First-principles data

| crystal | symmetry | case | method | remark | result | experiment |
|---|---|---|---|---|---|---|
| monoclinic magnesium vanadium telluride MgV₂Te₄ | C2/m, monoclinic | - | HSE12 | - | volume 26 Å^3/atom | - |
| monoclinic Ag₂ZnSnSe₃S | Cm, monoclinic | - | r²SCAN | doubtful: the gap is so narrow that the bands may be inverted | direction-averaged hole mass mh (harmonic mean) 0.138 m₀ | - |
| ZnCN2 | R-3m | - | r²SCAN | - | volume 11 Å^3/atom | ZnCN2 (I-42d): volume 13.16 Å³/atom (293 K, diffraction) |
| cubic Sc₄As₃Se | Pm3̄m, cubic | - | BEEF-vdW | - | K0 82 GPa | - |
| orthorhombic RuRh₂Zn intermetallic | Cmmm, orthorhombic | - | LDA | - | density of states within about 0.2 eV of the Fermi energy 1.054 states/eV per atom; average vF 3.713 10⁵ m/s | - |
| tetragonal strontium magnesium antimonide SrMgSb | I4/mmm, tetragonal | - | GGA-PBEsol | - | lowest optical phonon frequency at Γ (imaginary shown as negative) 64.21 1/cm | - |
| monoclinic ordered CuIn₀.₅Ga₀.₅O₂ | P2/m, monoclinic | - | GGA-PBEsol | doubtful | direction-averaged hole mass mh (harmonic mean) 1.144 m₀ | - |
| Cu3Sc3SiSe8 | P-4 | - | r²SCAN | - | volume 25 Å^3/atom | - |
| trigonal tin germanide SnGe₅ | P3m1, trigonal | under an applied pressure of 3 GPa | r²SCAN | - | ΔV/V0 -4.210 % | - |
| zinc-blende GaSb | F-43m | - | M06-SX | - | calculated electronic band gap 1.1 eV | band gap 0.72 eV (sphalerite) |
| rhombohedral ordered Sn₀.₅Ge₀.₅Se₀.₅Te₀.₅ | R3m, rhombohedral | ε_biax = +3% in the (0001) plane, all other strains zero | BEEF-vdW | - | ΔE vs. the undeformed cell 13.46 meV per atom; mean biaxial stress (tension positive) 2.294 GPa | - |
| orthorhombic calcium lead titanium oxide CaPbTi₂O₆ | Amm2, orthorhombic | - | WC | doubtful: it relaxed to a cell whose proportions differ from the given one's by over 8% | volume 12 Å^3/atom | - |